crystal; space group; case; theory; remark; result; measured
cubic Ni4N; -; (110)-plane biaxial strain: -1%; GGA-PBE; -; "DOS near EF (about ±0.2 eV) 1.567 states/eV per atom; electron spin polarization in an energy window around EF -59.72 %; max. atomic spin moment ms 0.704 Bohr magnetons; E(ε) − E(0) 1.230 meV/atom; avg. in-plane stress (+ = tension) -2.383 GPa"; -
ordered AlAs0.5Sb0.5; P3m1, No. 156; (0001) in-plane biaxial strain of -3%, no out-of-plane cell relaxation; PET-OMat-S (machine-learned potential); without LO-TO splitting; ω_max(Γ) 367 1/cm; -
O4 Si1 Ti1; P-3m1, No. 164; -; SevenNet-0 (machine-learned potential); -; atomic volume 21 Å³/atom; -
C1 Li1 Ni3; Pm-3m, No. 221; -; WC; -; total magnetic moment per atom 0.0 μ_B/atom; -
cubic SrHfO3; -; -0.8% [110] uniaxial strain; mBJ; -; calculated Eg^dir 5.583 eV; SrHfO3 (Pnma): band gap 6.1 eV (film, spectroscopic ellipsometry)
ordered W0.5Mo0.5O3; P21/c, No. 14; -; GGA-PBEsol; -; energy relative to the Cmm2 phase (form 1) 45.32 meV/atom; -
Cu3 In2 O6 Sc1; C2/m, No. 12; -; r²SCAN; doubtful: it includes the strain energy of another functional's geometry; ΔHf -1.8 eV/atom; -
Co1 Ni6 Pt1; P4/mmm, No. 123; -; GGA-PBEsol; -; "ρ_calc 11.39 g/cm³; average nearest-neighbor distance ⟨dNN⟩ 2.455 Å; cell parameter a 3.542 Å; lattice constant c 7.041 Å; mean bond length between the Co site and its 12 nearest neighbours 2.460 Å"; -
C1 Hf1 N2 Ti2; I4mm, No. 107; -; MACE-MPA-0 (machine-learned potential); -; B0 277 GPa; -
Zr2AuCuSi4; P-4m2; -; PET-MAD-S 1.6 (machine-learned potential); -; atomic volume 16 Å³/atom; -
Zr2SeTe3; P3m1; -; PBE+D3(BJ); -; atomic volume 27 Å³/atom; -
In1 S1; -; sheet, uniaxial ε = +1.2% along the shortest lattice translation; r²SCAN; -; average electron effective mass 0.26 m_e; -
S2 Zr1; Pca21, No. 29; -0.75% [100] uniaxial strain; GGA-PBEsol; -; "distance from zirconium to the furthest atom in its first coordination sphere 2.677 Å; mean transverse strain ε_trans 0.272 %"; -
As3 Cl3 Cs4; Cm, No. 8; (001)-plane biaxial strain: +1%; GGA-PBEsol; -; atomic volume 41 Å³/atom; -
FeOCl-type TiNBr; -; (001)-plane biaxial strain: -0.75%; DFT-LDA; doubtful; average electron effective mass 0.23 m_e; -
Al8As5Sb3; Cm; -; vdW-DF-cx; -; average electron effective mass 0.11 m_e; -